Computed values

We ran PET-MAD-S 1.6 (machine-learned potential) on ZnAgPt₂ (space group Pmmm) (+1% equibiaxial strain in (100)) (remark: without LO-TO splitting) and found that its ω_max(Γ) is 185 cm⁻¹.
We ran MACE-MPA-0 (machine-learned potential) on wurtzite AlSb (space group P6₃mc) (remark: without LO-TO splitting) and found that its ω_max(Γ) is 278 cm⁻¹. In experiments on AlSb (F-43m), the highest zone-centre phonon is 319 cm⁻¹ (infrared reststrahlen reflectivity).
When MgZnSeTe (space group R3m) is calculated with GGA-PBEsol (remark: without LO-TO splitting), the ω_max(Γ) is 256 cm⁻¹.
When InPdK (space group F4̄3m) is calculated with SevenNet-0 (machine-learned potential) (remark: without LO-TO splitting), the ω_max(Γ) is 147 cm⁻¹.
When Hf₄Si₃Ge (space group Cmmm) is calculated with PET-OMAD-S (machine-learned potential) (remark: without LO-TO splitting), the ω_max(Γ) is 339 cm⁻¹.
We ran SevenNet-0 (machine-learned potential) on ScAuF₄ (space group R3̄m) (remark: without LO-TO splitting) and found that its ω_max(Γ) is 460 cm⁻¹.
When AuNa₂KO₂ (space group I4mm) is calculated with r²SCAN (remark: without LO-TO splitting), the ω_max(Γ) is 586 cm⁻¹.
When InBaCsP₂ (space group P4̄m2) is calculated with PET-OMAD-S (machine-learned potential) (remark: without LO-TO splitting), the ω_max(Γ) is 275 cm⁻¹.